Compound & Symmetry & System & Method & Remark & Volume [Å³/atom] & experiment \\
\hline
CaO6Pb2Te & C2/m, No. 12 & - & PBEsol & - & 14.2 & - \\
CsCl-type RuV & - & under biaxial strain of -1.5% in the (110) plane & HSE06 & - & 13.0 & unstrained RuV (Pm-3m): volume 13.37 Å³/atom (diffraction) \\
NbZn2 & P6/mmm, No. 191 & - & HSE06 & - & 15.4 & NbZn2 (P63/mmc): volume 15.02 Å³/atom (diffraction) \\
LiLu2O6Ru & P21/c, No. 14 & uniaxial strain ∥ [010]: -0.8% & HISS & - & 10.8 & - \\
Cu4Si & Cmmm, No. 65 & - & HSE06 & - & 13.3 & - \\
Al3In3P5Sb & Cm, No. 8 & - & PBEsol & - & 24.1 & - \\
Cu2InRh & Cmmm, No. 65 & - & MACE-MPA-0 (machine-learned potential) & - & 14.7 & - \\
aluminium niobate & Cmmm, No. 65 & uniaxial strain ∥ [100]: -3% & SCAN & - & 10.0 & - \\
Se2SnTa & P-6m2, No. 187 & uniaxial strain ∥ [1-100]: -1.5% & MACE-MPA-0 (machine-learned potential) & - & 23.9 & - \\
SSeSi & P21, No. 4 & - & HSE06+D3 & - & 25.9 & - \\
ordered Mo0.25W0.75Se3 & R-3, No. 148 & - & PET-OMAD-S (machine-learned potential) & - & 21.7 & - \\
B2Co3Sc & P6/mmm, No. 191 & - & HSE06 & doubtful: it relaxed to a cell whose proportions differ from the given one's by over 8% & 9.9 & volume 10.23 Å³/atom (diffraction) \\
ordered InSe0.75S0.25 & R3m, No. 160 & - & HSE06+D3(BJ) & - & 27.4 & - \\
In2LaPdSi & Imm2, No. 44 & - & optB86b-vdW & - & 22.0 & - \\
LuNbS4 & C2/c & - & r2SCAN & - & 21.0 & - \\
HfMn3Nb2 & P4/mmm, No. 123 & - & PBEsol & - & 14.3 & - \\
Ag3Au2 & R-3m, No. 166 & - & PET-MAD-S 1.6 (machine-learned potential) & - & 17.5 & - \\
F6GaInSn & P3, No. 143 & - & rVV10 & - & 16.2 & - \\
lanthanum copper oxytelluride & P4/nmm, No. 129 & - & HSE06 & - & 20.6 & - \\
O6Pb2ScTa & Amm2, No. 38 & - & PET-MAD-S 1.6+D3(BJ) (machine-learned potential) & - & 13.6 & - \\
Al2Ru7 & P-3m1, No. 164 & - & HSE06 & doubtful & 13.6 & - \\
Ba2LaO6Ta & R-3, No. 148 & uniaxial strain ∥ [1-100]: +0.8% & r2SCAN & - & 16.2 & - \\
CuGaHg2S4 & I-4, No. 82 & - & HISS & - & 21.8 & - \\
ordered In0.75Al0.25As0.25Sb0.75 & P3m1, No. 156 & - & PET-OMAD-S (machine-learned potential) & - & 31.5 & - \\